DFT results

compound & symmetry & case & expt. & functional & remark & result \\
\hline
GaK$_{3}$Se$_{3}$ & P2$_{1}$/c, No. 14 & -4.5% biaxial strain in the (010) plane, other dimensions held & - & PBE & - & energy relative to the unstrained structure 23.98 meV atom⁻¹; direction-averaged in-plane stress σ$_{ip}$ (positive for tension) -2.747 GPa \\
LuYO3 & P3m1 & +1% uniaxial strain along [11-20], other dimensions held & - & AM05 & - & energy relative to the unstrained structure 0.880 meV atom⁻¹; longitudinal stress in uniaxial tension (+) or compression (−) 2.605 GPa \\
O$_{6}$RuSr$_{2}$Ti & I4/m, No. 87 & - & - & SevenNet-0 (machine-learned potential) & without LO-TO splitting & highest Γ-point phonon frequency 727 1/cm \\
Mn$_{2}$S$_{4}$Sn & Cmmm, No. 65 & +2.4% biaxial strain in the (001) plane & Mn2S4Sn (Cmmm): a = 7.407, b = 10.475, c = 3.667 Å (single crystal, single-crystal and powder X-ray diffraction, on the paper's own axes); unstrained Mn2S4Sn (tetragonal): density = 4.15 g/cm³ (calculated from X-ray cell) & PBEsol & - & lattice constant a 7.310 angstrom; length of lattice vector b 10.45 angstrom; unit cell dimension c 3.566 angstrom; mass density 4.349 g/cm^3; average distance from each atom to its closest neighbor 2.551 angstrom; shortest S nearest-neighbour distance 2.547 angstrom \\
Ca3ZnO4 & Pm-3m & - & - & MACE-MPA-0+D3(BJ) (machine-learned potential) & - & E$_{form}$ -2.76 eV/atom \\
AsBGa$_{2}$Sb$_{2}$ & Imm2, No. 44 & - & - & PET-OMat-S (machine-learned potential) & - & lowest optical phonon frequency at Γ (imaginary shown as negative) 52.38 1/cm \\
B2 ScAl & Pm-3m & -2.4% biaxial strain in the (001) plane & - & r2SCAN & doubtful: differences from other cells or methods may come from unequal k-meshes, smearings or other settings & lowest optical phonon frequency at Γ (imaginary shown as negative) 294.8 1/cm \\
Br$_{2}$Ni & - & 2D form & - & PBE & - & magnetic moment 0.67 μB/atom \\
BiPPb$_{2}$S$_{6}$ & C2/m, No. 12 & on the lattice of Pb2BiSbS6 & - & r2SCAN+rVV10 & doubtful & average DOS within approximately ±0.2 eV of the Fermi level 0.247 states/eV per atom \\
CdLaLiP$_{2}$ & Pmmm, No. 47 & - & - & PBEsol & - & distance from cadmium to the furthest atom in its first coordination sphere 2.852 angstrom \\
C$_{2}$Ge$_{2}$Si$_{3}$Ta & Pm, No. 6 & - & - & LAK & doubtful: it includes the strain energy of another functional's geometry & E$_{form}$ 0.35 eV/atom \\
BaPbN2C2S2Cl2 & Pm & -0.8% uniaxial strain along [010] & - & WC & - & calculated lowest direct band-gap energy E$_{dir}$ 2.837 eV \\